Simulation summary

Q: What does DFT (r2SCAN) give for Na$_2$ZnGeO$_4$ (space group Pc)?
A: The calculated band gap is 3.29 eV.

Q: What does G0W0 with spin-orbit coupling give for RbSbF5 (space group P1)?
A: The calculated band gap is 7.26 eV.

Q: What does hybrid DFT (HSE06) give for In$_8$Te$_{12}$S$_3$ (space group C2/c)?
A: The calculated band gap is 1.64 eV.

Task: estimate the hybrid DFT (HSE06) result for ErY$_3$Ti$_4$Si$_2$O$_{18}$ (space group P2$_1$) (remark: 4f levels left out).
Answer: calculated band gap 5.08 eV

Task: estimate the DD-RSH-CAM with spin-orbit coupling result for CdZn$_2$S$_3$ (space group Cmc2$_1$).
Answer: calculated band gap 3.59 eV

Q: What does hybrid DFT (HSE06) give for orthorhombic calcium zirconium oxide?
A: The calculated band gap is 5.64 eV.

Task: estimate the DFT (r2SCAN) result for Ru$_{63}$Sb (space group Fmm2).
Answer: calculated band gap 0.00 eV

Task: estimate the hybrid DFT (HSE06) result for chalcopyrite silver indium diselenide (space group I-42d).
Answer: calculated band gap 0.93 eV
Measurements on AgInSe2 (I-42d) find a band gap of 1.18 eV.

Task: estimate the DFT (r2SCAN) result for Fe53Bi (space group R32).
Answer: calculated band gap 0.00 eV

Task: estimate the an optimally tuned hybrid with spin-orbit coupling result for AlTaO4 (space group Pbcn).
Answer: calculated band gap 5.71 eV

Q: What does DFT (r2SCAN) give for perovskite strontium metagermanate?
A: The calculated band gap is 0.95 eV.
In the lab, it shows a band gap of 2.7 eV (cubic perovskite).

Q: What does DFT (r2SCAN) give for In$_{24}$MoSi$_{23}$O$_{72}$ (space group C2)?
A: The calculated band gap is 0.78 eV.

Task: estimate the HSE06 with spin-orbit coupling result for K2PbIn2O6 (space group C2/m).
Answer: calculated band gap 3.13 eV

Task: estimate the hybrid DFT (HSE06) result for Ca$_2$SnS$_4$ (space group Cmmm).
Answer: calculated band gap 2.06 eV
Experiment gives Ca2SnS4 (orthorhombic) a band gap of 2.32 eV.

Task: estimate the DFT (r2SCAN) result for Re$_2$Si (space group I4/mmm).
Answer: calculated band gap 0.00 eV

Q: What does DD-r2SCANH with spin-orbit coupling give for chalcopyrite copper aluminium diselenide?
A: The calculated band gap is 2.54 eV.
In the lab, CuAlSe2 (I-42d) shows a band gap of 2.7 eV (chalcopyrite, direct).

Q: What does hybrid DFT (HSE06) give for Sr$_3$MoN$_4$ (space group C2/c)?
A: The calculated band gap is 3.01 eV.

Q: What does r2SCANh give for Mg$_8$Zn$_7$SnSi$_{16}$As$_{32}$ (space group I-4)?
A: The calculated band gap is 0.34 eV.

Q: What does hybrid DFT (HSE06) give for CuTaTeO$_6$ (space group C2/m) (without spin polarization)?
A: The calculated band gap is 1.11 eV.

Q: What does GW (G₀W₀@r2SCAN) give for BiTa$_7$O$_{19}$ (space group P-6c2) (start: r²SCAN)?
A: The calculated band gap is 4.78 eV.

Task: estimate the hybrid DFT (HSE06) result for MnIn$_8$Ga$_7$Al$_{16}$O$_{48}$ (space group C2).
Answer: calculated band gap 2.77 eV

Q: What does DFT (r2SCAN) give for Zr$_4$Zn$_2$O (space group Fd-3m)?
A: The calculated band gap is 0.00 eV.

Q: What does hybrid DFT (HSE06) give for CaBiMgTaO$_6$ (space group Pc)?
A: The calculated band gap is 4.37 eV.

Q: What does hybrid DFT (HSE06) give for CuAu-ordered InAlAs$_2$?
A: The calculated band gap is 1.46 eV.

Q: What does G0W0 with spin-orbit coupling give for BiInTe$_3$ (space group P2$_1$/m)?
A: The calculated band gap is 0.43 eV.

Q: What does HSEsol give for CdSiN$_2$ (space group Pna2$_1$)?
A: The calculated band gap is 2.94 eV.

Q: What does hybrid DFT (HSE06) give for ScWN$_2$ (space group P-1)?
A: The calculated band gap is 0.70 eV.

Q: What does G0W0 with spin-orbit coupling give for Ga$_4$SnO$_8$ (space group C2/m)?
A: The calculated band gap is 4.73 eV.

Q: What does DD-r2SCANH give for NdAsO4 (space group P21/c) (remark: 4f levels left out)?
A: The calculated band gap is 7.69 eV.

Q: What does DFT (r2SCAN) give for CaInCrSe$_4$ (space group Imma)?
A: The calculated band gap is 1.41 eV.

Q: What does r2SCANh give for TlCa$_{12}$Bi$_7$Ge$_{12}$O$_{48}$ (space group R-3)?
A: The calculated band gap is 3.17 eV.

Task: estimate the hybrid DFT (HSE06) result for TeSeO4 (space group Ima2).
Answer: calculated band gap 4.30 eV